{"formula": "rhombohedral LaCuO3", "case": "under uniaxial strain of -2.4% in the [0001] direction", "xc": "mBEEF", "cell volume per atom [Å³/atom]": 11.5, "lab value": "unstrained LaCuO3 (R-3c): volume = 11.54 Å³/atom (diffraction)"}
{"formula": "MAX-phase Mo2GaC", "case": "-1% equibiaxial strain in (0001)", "xc": "LDA", "cell volume per atom [Å³/atom]": 12.7}
{"formula": "Pt2AuAl", "sg": "P4/mmm", "xc": "EAM (force field)", "cell volume per atom [Å³/atom]": 15.6}
{"formula": "HfTiCN", "sg": "I41md", "xc": "PET-MAD-S 1.6 (machine-learned potential)", "cell volume per atom [Å³/atom]": 11.0}
{"formula": "Sn3Ge2Si3", "sg": "Cm", "xc": "PET-OMat-S (machine-learned potential)", "cell volume per atom [Å³/atom]": 26.8}
{"formula": "Th4Si3GeSe4", "sg": "C2/m, #12", "xc": "MACE-MPA-0 (machine-learned potential)", "cell volume per atom [Å³/atom]": 23.6}
{"formula": "MgZn4Se3Te2", "sg": "R3m, #160", "case": "+1% equibiaxial strain in (0001)", "xc": "PBEsol", "cell volume per atom [Å³/atom]": 25.7}
{"formula": "Ga2AlP2As", "sg": "Cm, #8", "xc": "r2SCAN", "cell volume per atom [Å³/atom]": 21.1}